In experiments on SnIrMn (F-43m), a = 6.182 Å (diffraction). vdW-DF2 predicts that SnIrMn [F-43m] has a lattice parameter a of 6.334 Å.
In experiments on GaVCo2 (Fm-3m), a = 5.779 Å. optB86b-vdW predicts that GaVCo2 [Fm-3m] has a lattice parameter a of 5.720 Å.
In the lab, ScSi (Cmcm) shows a = 3.988, b = 9.882, c = 3.659 Å (powder, experimental cell quoted from ICSD 42946, on the paper's own axes). r²SCAN+rVV10 gives CrB-type ScSi [Cmcm] a lattice parameter a of 3.983 Å, a lattice parameter b of 9.873 Å and a c lattice constant of 3.657 Å.
Experiment gives TeI4 (I41/amd) a = 16.12, c = 11.2 Å (tetragonal, X-ray diffraction). PBE gives epsilon-tellurium tetraiodide a lattice parameter a of 18.260 Å and a c lattice constant of 12.274 Å.
Measurements on Ta2NiS5 (Cmcm) find a = 3.415, b = 12.146, c = 15.097 Å (orthorhombic, earlier experimental structure determination, on the paper's own axes). PBEsol predicts that Ta2NiS5 (tantalum nickel sulfide) [Cmcm] has a lattice parameter a of 3.361 Å, a lattice parameter b of 12.490 Å and a c lattice constant of 14.967 Å.
Measurements on YB2 (P6/mmm) find a = 3.298, c = 3.843 Å (hexagonal). BEEF-vdW gives AlB2-type yttrium diboride a lattice parameter a of 3.294 Å and a c lattice constant of 3.862 Å.
As measured, Ru3Ba4O10 (Cmce) has a = 5.759, b = 13.228, c = 13.034 Å (single crystal, 20 K, synchrotron single-crystal X-ray diffraction, on the paper's own axes). LDA gives Ru3Ba4O10 [Cmce] a lattice parameter a of 5.631 Å, a lattice parameter b of 13.114 Å and a c lattice constant of 12.773 Å.
As measured, LiAlSi2O6 (C2/c) has a = 9.466, b = 8.394, c = 5.22 Å (295 K, synchrotron powder XRD, on the paper's own axes). RPBE predicts that LiAlSi2O6 [C2/c] has a lattice parameter a of 9.741 Å, a lattice parameter b of 8.562 Å, a c lattice constant of 5.316 Å and a lattice angle β of 110.89 °.
As measured, In2O3 (Ia-3) has a = 10.118 Å (bcc cubic). r²SCAN0 predicts that c-indium oxide has a lattice parameter a of 10.075 Å.
Measurements on NiF2 (P42/mnm) find a = 4.65, c = 3.08 Å (rutile). BEEF-vdW predicts that rutile-type nickel fluoride has a lattice parameter a of 4.766 Å and a c lattice constant of 3.132 Å.
In the lab, YPO4 (I41/amd) shows a = 6.885, c = 5.982 Å. PBE gives xenotime yttrium phosphate a lattice parameter a of 6.975 Å and a c lattice constant of 6.052 Å.
When ZnHo2BaO5 (Pnma) is measured, a = 7.071, b = 12.342, c = 5.712 Å (orthorhombic green phase (BaY2CuO5 type), (Pbnm setting, x-ray powder Rietveld refinement, on the paper's own axes). r2SCAN gives ZnHo2BaO5 [Pnma] a lattice parameter a of 12.267 Å, a lattice parameter b of 5.682 Å and a c lattice constant of 7.028 Å.
Experimentally, Rb3Sb2Br9 (P-3m1) has a = 7.939, c = 9.718 Å (diffraction). HSEsol gives Rb3Sb2Br9 [P-3m1] a lattice parameter a of 7.792 Å and a c lattice constant of 9.577 Å.
In experiments on ZnSiP2 (I-42d), a = 5.4, c = 10.44 Å. revTPSS predicts that chalcopyrite-type zinc silicon phosphide has a lattice parameter a of 5.381 Å and a c lattice constant of 10.454 Å.
In experiments on TiBi12O20 (I23), a = 10.176 Å (γ, bcc sillenite). revPBE+D3 predicts that TiBi12O20 [I23] has a lattice parameter a of 10.171 Å.
Experiment gives Bi3(TeO6)(BO3) (P63) a = 8.751, c = 5.898 Å (293 K, diffraction). r²SCAN0 gives Bi3(TeO6)(BO3) [P63] a lattice parameter a of 8.713 Å and a c lattice constant of 5.917 Å.
As measured, ZnO (P63mc) has a = 3.24, c = 5.18 Å (wurtzite). MS2 predicts that wurtzite ZnO [P63mc] has a lattice parameter a of 3.231 Å and a c lattice constant of 5.211 Å.
Measurements on B6P (R-3m) find a = 5.99, c = 11.84 Å (rhombohedral). r²SCANh predicts that B6P (boron subphosphide) [R-3m] has a lattice parameter a of 5.971 Å and a c lattice constant of 11.810 Å.
Experiment gives Cu2GeS3 (Cc) a = 6.44, b = 11.32, c = 6.43 Å (on the paper's own axes). rev-vdW-DF2 gives monoclinic copper germanium sulfide a lattice parameter a of 6.458 Å, a lattice parameter b of 11.263 Å, a c lattice constant of 6.496 Å and a lattice angle β of 109.12 °.
In experiments on MnKCs2F6 (Fm-3m), a = 9.067 Å (single crystal, single-crystal X-ray diffraction). rev-vdW-DF2 gives MnKCs2F6 [Fm-3m] a lattice parameter a of 9.044 Å.
When Ni3Fe (Pm-3m) is measured, a = 3.545 Å (diffraction). BLYP predicts that awaruite (Ni3Fe) has a lattice parameter a of 3.599 Å.
When CoSb3 (Im-3) is measured, a = 9.039 Å. LAK gives CoSb3 (cobalt triantimonide) [Im-3] a lattice parameter a of 9.250 Å.
In experiments on KNb3O8 (Cmcm), a = 3.799, b = 21.16, c = 8.903 Å (diffraction, on the paper's own axes). PBE+D3 gives KNb3O8 (potassium triniobate) [Cmcm] a lattice parameter a of 3.804 Å, a lattice parameter b of 21.322 Å and a c lattice constant of 8.980 Å.
Experiment gives Zr3Al (Pm-3m) a = 4.37 Å (L1_2). optB86b-vdW gives Zr3Al [Pm-3m] a lattice parameter a of 4.352 Å.
In experiments on WTe2 (Pmn21), a = 3.496, b = 6.282, c = 14.073 Å (orthorhombic Td, earlier experimental lattice parameter, on the paper's own axes). revPBE gives WTe2 (tungsten ditelluride) [Pmn21] (remark: it relaxed far from the starting structure) a lattice parameter a of 3.526 Å, a lattice parameter b of 6.355 Å and a c lattice constant of 21.253 Å.
In the lab, CuAs2O4 (P42/mbc) shows a = 8.57 Å (trippkeite, X-ray powder diffraction). PBE+D3 predicts that CuAs2O4 (copper(II) metaarsenite) [P42/mbc] has a lattice parameter a of 8.698 Å and a c lattice constant of 5.612 Å.
HSEsol predicts that BaV2O6·H2O [P212121] has a lattice parameter a of 7.310 Å, a lattice parameter b of 8.901 Å and a c lattice constant of 9.847 Å.
When Ga4Mn (Im-3m) is measured, a = 5.596 Å (cubic PtHg4 type, 300 K, powder X-ray diffraction). BEEF-vdW predicts that Ga4Mn [Im-3m] has a lattice parameter a of 5.658 Å.
As measured, Cs4Ge(P2Se6)2 (Pca21) has a = 14.327, b = 7.62, c = 24.63 Å (293 K, diffraction, on the paper's own axes). BEEF-vdW predicts that Cs4Ge(P2Se6)2 [Pca21] has a lattice parameter a of 15.118 Å, a lattice parameter b of 7.931 Å and a c lattice constant of 25.534 Å.
In experiments on CuF2 (P21/c), a = 3.294, b = 4.568, c = 5.358 Å (4.2 K, neutron powder diffraction, on the paper's own axes). r2SCAN predicts that monoclinic copper(II) fluoride has a lattice parameter a of 3.326 Å, a lattice parameter b of 4.534 Å and a lattice angle β of 120.56 °.
Measurements on Mg3Al2Si3O12 (Ia-3d) find a = 11.459 Å (pyrope, synthetic end member). revPBE predicts that Mg3Al2Si3O12 [Ia-3d] has a lattice parameter a of 11.650 Å.
In experiments on Co3S4 (Fd-3m), a = 9.38 Å (D7_2). r²SCAN+D4 predicts that linnaeite (tricobalt tetrasulfide) has a lattice parameter a of 9.406 Å.